Simulation summary

compound	symmetry	case	method	cell volume per atom [Å3/atom]	observed
V6SiO8	P63mc	-	HSE	10	-
KCd$_2$MnO$_4$(OH)$_4$	P-1, triclinic	-	r²SCAN	13	-
Gd3RuO6	P21/c	-	r²SCAN	13	-
CsBi5Fe6O17	C2	-	r²SCAN+rVV10	16	-
MgVCrCuZnSn	R-3m	-	r²SCAN	16	-
Bi$_2$TeSe$_5$	P2$_1$/m, monoclinic	-	r²SCAN+rVV10	29	-
RbAgSnBi$_2$	P-3m1, trigonal	-	r²SCAN	35	-
Bi$_3$NbO$_3$	P-1, triclinic	spin-paired calculation	r²SCAN+rVV10	22	-
AgCu$_2$AsO$_4$	P-42c, tetragonal	-	r²SCAN+rVV10	12	-
CeMnNi4	F-43m	-	r²SCAN	14	-
RhTaO$_4$	I4$_1$md, tetragonal	-	r²SCAN	11	-
PrCuO$_3$	R-3c, rhombohedral	-	HSE	11	-
Al$_3$CrO$_6$	R-3, rhombohedral	-	r²SCAN+U	9	-
Zr$_7$N$_8$	P-1, triclinic	-	r²SCAN	13	-
Sr$_5$CoP$_4$	P-4m2, tetragonal	-	r²SCAN	28	-
MgCoN	Pnma, orthorhombic	-	GGA-PBEsol	10	-
CuGaGeP$_3$	P222$_1$, orthorhombic	spin-paired calculation	r²SCAN+rVV10	19	-
SrLa	Pm-3m, cubic	-	r²SCAN	45	-
cubic LaAlO3	Pm-3m	-	r²SCAN	11	volume 11.08 Å³/atom (diffraction)
Zn$_3$Be$_2$O$_5$	P3, trigonal	-	r²SCAN	10	-
InAl$_2$TiO$_6$	P-1, triclinic	-	r²SCAN+U	12	-
InSbSe	Pm, monoclinic	-	r²SCAN+rVV10	33	-
Li$_4$Pm$_2$TlIn	P4/mmm, tetragonal	-	r²SCAN+rVV10	21	-
TeSO	P21	-	r²SCAN+rVV10	23	-
Cs$_3$NaGa$_4$Te$_6$	C2/m, monoclinic	-	r²SCANh	36	-
ScAg$_2$Sn	Cmcm, orthorhombic	-	r²SCAN	21	-
CN2S2Cl2	P21/m	-	r²SCAN+rVV10	18	-
HfMoO$_5$	Pbcm, orthorhombic	-	r²SCAN+rVV10	13	-
Hf2Te	P-3m1	-	r²SCAN+D4	24	-
BeHgGe$_2$As$_4$	I-42m, tetragonal	-	r²SCAN	22	-
WMoN4	F-43m	-	r²SCAN	25	-
NiP$_2$Se$_7$	P-1, triclinic	-	r²SCAN+rVV10	26	-